Calculated properties

1. Pb4SnTe5 in R-3m, no. 166: r2SCAN+rVV10 volume 33.7 Å³ per atom
2. Br2Ca3Si in Immm, no. 71: r2SCAN+rVV10 volume 28.4 Å³ per atom
3. Cu2I3Rb in Cmcm, no. 63: r2SCAN+rVV10 volume 33.0 Å³ per atom
4. MgCr3VS8 in R3m: DFT-r2SCAN volume 18.8 Å³ per atom
5. F5NaSn in C2/c, no. 15: DFT-r2SCAN volume 15.6 Å³ per atom
6. ordered CdTe0.8Se0.2 in P3m1, no. 156: r2SCAN+rVV10 volume 33.3 Å³ per atom
7. AlFe3Li4O8 in P-4m2, no. 115: DFT-HSE06 volume 8.7 Å³ per atom
8. Tb2Rh9B6 in P6/mmm: DFT-r2SCAN volume 13.5 Å³ per atom
9. hexavanadium tridecaoxide (V6O13) in C2/m, no. 12: r2SCAN+U volume 11.4 Å³ per atom [experimental value: volume 11.49 Å³/atom (diffraction)]
10. CrS4Zr2 in C2/m, no. 12: DFT-r2SCAN volume 19.3 Å³ per atom
11. Co4Ge7Sc4 in I4/mmm, no. 139: DFT-r2SCAN volume 15.1 Å³ per atom
12. cupromolybdite (Cu3Mo2O9): DFT-r2SCAN volume 13.8 Å³ per atom [experimental value: volume 13.74 Å³/atom (diffraction)]
13. La4Ru in I41/amd: DFT-r2SCAN volume 34.6 Å³ per atom
14. lead (Pb) in Fm-3m, no. 225: DFT-r2SCAN volume 31.2 Å³ per atom [experimental value: volume 30.33 Å³/atom (diffraction)]
15. InTe3Y in Cmc21, no. 36: r2SCAN+rVV10 volume 36.0 Å³ per atom
16. Al2C2NbTi3 in P3m1, no. 156: DFT-r2SCAN volume 14.0 Å³ per atom
17. BaV4O9 in P2/c: r2SCAN+U volume 12.0 Å³ per atom [experimental value: volume 11.66 Å³/atom (100 K, diffraction)]
18. Zr5S2 in C2/c: DFT-r2SCAN volume 19.6 Å³ per atom
19. Fe2Si2Y in I4/mmm, no. 139, ISPIN = 1: DFT-r2SCAN volume 14.8 Å³ per atom
20. Ca9Cu2O14Zn4 in C2/m, no. 12: DFT-HSE06 volume 13.5 Å³ per atom
21. InOTi3 in Cmcm, no. 63: DFT-r2SCAN volume 14.9 Å³ per atom
22. Zr9S2 in I41/amd: DFT-r2SCAN volume 21.0 Å³ per atom [experimental value: volume 20.77 Å³/atom (diffraction)]
23. Ag2CdS3SeSi in Cm, no. 8: DFT-HSE06 volume 23.3 Å³ per atom
24. AlBe4Ni in F-43m, no. 216: DFT-r2SCAN volume 9.0 Å³ per atom